Calculated properties

- SrPbCdO2Br2 [Cm]: HSEsol theoretical band gap 3.75 eV
- LaSc2Ga2 [I4/mmm]: HSE06 theoretical band gap 0.00 eV
- KNa2CaH5 [Immm]: optB88-vdW theoretical band gap 2.90 eV
- Hf2RuPd [P4/mmm]: HSE06 theoretical band gap 0.00 eV
- PtPbPO6 [P312], lattice fixed to that of PtPbAsO6: HSE06 theoretical band gap 0.00 eV
- Nb3In [Pm-3n], +1% equibiaxial strain in (110): MS-B86bl theoretical band gap 0.00 eV; vs lab value: unstrained Nb3In (Pm-3n): band gap 0 eV (a metal, no gap)
- In3N2As [Cm]: vdW-DF2 theoretical band gap 0.00 eV
- Ca2AgCd [P4/mmm], lattice fixed to that of Ca2AgIn: HSE06 theoretical band gap 0.00 eV
- LiTaOsGe [F-43m], lattice fixed to that of LiTaOsSi: HSE06 theoretical band gap 1.19 eV
- CsBaSbBr6 [P312]: SCAN theoretical band gap 3.35 eV
- VSnS2Te2 [P3m1]: HISS theoretical band gap 0.00 eV
- PtIrNi2Al4 [Pmm2]: AM05 theoretical band gap 0.00 eV
- Heusler ScPd2Sn [Fm-3m]: TM theoretical band gap 0.00 eV; vs lab value: band gap 0 eV (a metal, no gap)
- Bi2O2Se [I4/mmm], +1% equibiaxial strain in (100): HISS theoretical band gap 1.41 eV
- ZnMg3S3Se [R3m], +1% equibiaxial strain in (11-20): PBEsol theoretical band gap 1.97 eV
- Mg4NiTl [I422]: LDA theoretical band gap 0.00 eV